First-principles data

[DFT-r2SCAN] LaIr2Si (Cmcm): density = 12.06 g/cc, decomposition energy (negative if stable) = -76 meV/atom, cohesive energy = 6.78 eV/atom, density of states at the Fermi level = 0.40 per eV per atom
[DFT-HSE06] NaAgBi₂Te₄ (P2/m, #10): theoretical direct band gap = 1.37 eV
[DFT-r2SCAN] RbNaBe₂F₆ (P2₁, #4): bulk elastic modulus = 23 GPa
[r2SCAN+rVV10] RbNi2P2 (I4/mmm): density = 4.58 g/cc, decomposition energy (negative if stable) = -17 meV/atom, cohesive energy = 4.10 eV/atom, density of states at the Fermi level = 0.45 per eV per atom
[PBE+U linear response] Ca₂CoFeO₆ (P2₁/c, #14), transition: Curie: Curie-Weiss temperature from linear response = 544 K, spin-wave bandwidth (linear response) = 207 meV
[DFT-HSE06] sodium aluminum sulfate (C2/m, #12): theoretical direct band gap = 8.05 eV
[r2SCAN+U] NaV₂F₅ (Imm2, #44): current spin polarization along the optimal direction = 0.0 %, maximum altermagnetic splitting ΔE_max = 0.00 eV, mean altermagnetic band splitting = 0.000 eV, energy gain of the most stable altermagnetic configuration over the lowest non-altermagnetic one = -6.8 meV per magnetic atom
[DFT-PBE] cubic cesium hafnium bromide: formation energy per atom = -1.70 eV/atom; vs expt.: formation enthalpy -1793 kJ/mol (298 K)
[DFT-HSE06] half-Heusler ZrPdSn: cell volume per atom = 21.2 Å³/atom; vs expt.: volume 21.05 Å³/atom (diffraction)
[r2SCAN+U] KMnVF6 (Imma): maximum local magnetic moment = 4.21 μB, magnetisation μ0M = 0.00 T, E(lowest non-FM order) − E(FM) = -5 meV per magnetic atom
[r2SCAN+D4] PSI₂Cl (Pnma, #62): cell volume per atom = 36.2 Å³/atom
[DFT-HSE06] Li₃LuI₆ (C2, #5): theoretical direct band gap = 4.40 eV